Compound & Space group & measured & Functional & Result \\
\hline
MoSi2-type CuHf₂ & I4/mmm, no. 139 & volume = 18.64 Å³/atom (diffraction) & PET-OMat-S (machine-learned potential) & volume 18.7 Å³ per atom \\
romarchite (tin monoxide) & - & a = 3.79, c = 4.83 Å (romarchite), density = 6.45 g/cm³ (tP4) & rVV10 & lattice constant a 3.890 Å; density 5.976 g/cm³; mean distance to the nearest neighbour 2.267 Å \\